DFT results

## SrMg2WN4 (space group Pmn21), neutral Mg-site vacancy (VMg), 32 atoms/cell
hybrid DFT (HSE06) results
computed largest energy gap near the Fermi level: 2.893 eV
computed HOMO-LUMO gap: 0.427 eV
total spin magnetic moment of the cell: 2 μ_B
largest local magnetic moment (spin contribution): 0.476 μ_B

## sodalite-type tetracalcium trialuminate, As dopant on an O site (AsO) (3-fold site), substituted fraction x = 1/26
evGW0@r2SCAN results
computed largest energy gap near the Fermi level: 3.730 eV
computed HOMO-LUMO gap: 3.730 eV

## Ga5AlP5As (space group P3m1), Sn dopant on a P site (SnP) (site 1 of 5), substituted fraction x = 1/15
hybrid DFT (HSE06) results
computed largest energy gap near the Fermi level: 1.222 eV
computed HOMO-LUMO gap: 0.000 eV

## MnSe (space group Amm2), Sb substituting for Se (5-fold site), 1 in 12
hybrid DFT (HSE06) results
computed largest energy gap near the Fermi level: 1.086 eV
computed HOMO-LUMO gap: 0.426 eV
total spin magnetic moment of the cell: 1 μ_B
largest local magnetic moment (spin contribution): 4.430 μ_B
measured: undoped MnSe (NaCl type, Fm-3m): band gap 2.5 eV

## La3AgO6 (space group P2/m), Lu dopant on a La site (LuLa) (6-fold site), substituted fraction x = 1/12
hybrid DFT (HSE06) results
remark: doubtful
computed largest energy gap near the Fermi level: 2.405 eV

## α-strontium cyanamide (space group Pnma)
hybrid DFT (HSE06) results
computed largest energy gap near the Fermi level: 4.802 eV
computed HOMO-LUMO gap: 4.802 eV

## MgCu2SiS4 (space group Pmn21), Ta dopant on a Mg site (TaMg), substituted fraction x = 1/4
DD-r2SCANH results
remark: doubtful
computed largest energy gap near the Fermi level: 1.400 eV
measured: undoped MgCu2SiS4 (orthorhombic, Pmn21): band gap 3.2 eV

## Cd3ZnS4 (space group P3m1), neutral S vacancy (site 2 of 8), 48-atom cell
DD-RSH-CAM results
computed largest energy gap near the Fermi level: 2.900 eV
computed HOMO-LUMO gap: 2.900 eV

## B-vanadium(V) oxide, Hf dopant on a vanadium site (Hf_V), substituted fraction x = 1/8
hybrid DFT (HSE06) results
remark: doubtful: the cell isn't fully relaxed
computed largest energy gap near the Fermi level: 2.934 eV
computed HOMO-LUMO gap: 0.000 eV
measured: undoped V2O5 (orthorhombic Pmmn): optical gap 2.11 eV (powder, 300 K, UV-vis diffuse reflectance)

## 2H-BaNiO3 (space group P63/mmc), Nb substituting for Ni, 1 in 6
PBEsol+U results
computed largest energy gap near the Fermi level: 0.831 eV
computed HOMO-LUMO gap: 0.000 eV

## tetragonal strontium hafnate, Y dopant on a Hf site (YHf), substituted fraction x = 1/6
hybrid DFT (HSE06) results
remark: doubtful: the cell's symmetry or starting geometry may have kept it from a lower structure
computed largest energy gap near the Fermi level: 4.809 eV
computed HOMO-LUMO gap: 0.000 eV
largest local magnetic moment (spin contribution): 0.242 μ_B
measured: undoped SrHfO3 (cubic perovskite, Pm-3m): band gap 6.1 eV

## ordered GaP0.75As0.125Sb0.125 (space group Amm2), N dopant on a P site (NP) (site 3 of 3), 16.7% N doping
N12-SX results
computed largest energy gap near the Fermi level: 0.259 eV
computed HOMO-LUMO gap: 0.259 eV

## ordered Na0.5Li0.5SnBr3 (space group R3)
hybrid DFT (HSE06) results
computed largest energy gap near the Fermi level: 3.636 eV
computed HOMO-LUMO gap: 3.636 eV

## K3Au3As2 (space group R-3m), neutral K-on-Au antisite, 32-atom cell
r2SCAN+D3(BJ) results
computed largest energy gap near the Fermi level: 0.470 eV
computed HOMO-LUMO gap: 0.470 eV

## MgNiP2O7 (space group C2), As substituting for O (site 1 of 4), 1 in 21
hybrid DFT (HSE06) results
computed largest energy gap near the Fermi level: 2.212 eV
computed HOMO-LUMO gap: 2.212 eV
total spin magnetic moment of the cell: 7 μ_B
largest local magnetic moment (spin contribution): 1.778 μ_B

## Sr2HfSnO6 (space group I4/m), Pb dopant on a Sn site (PbSn), substituted fraction x = 1/4
HSE06@PBE results
computed largest energy gap near the Fermi level: 4.620 eV
computed HOMO-LUMO gap: 4.620 eV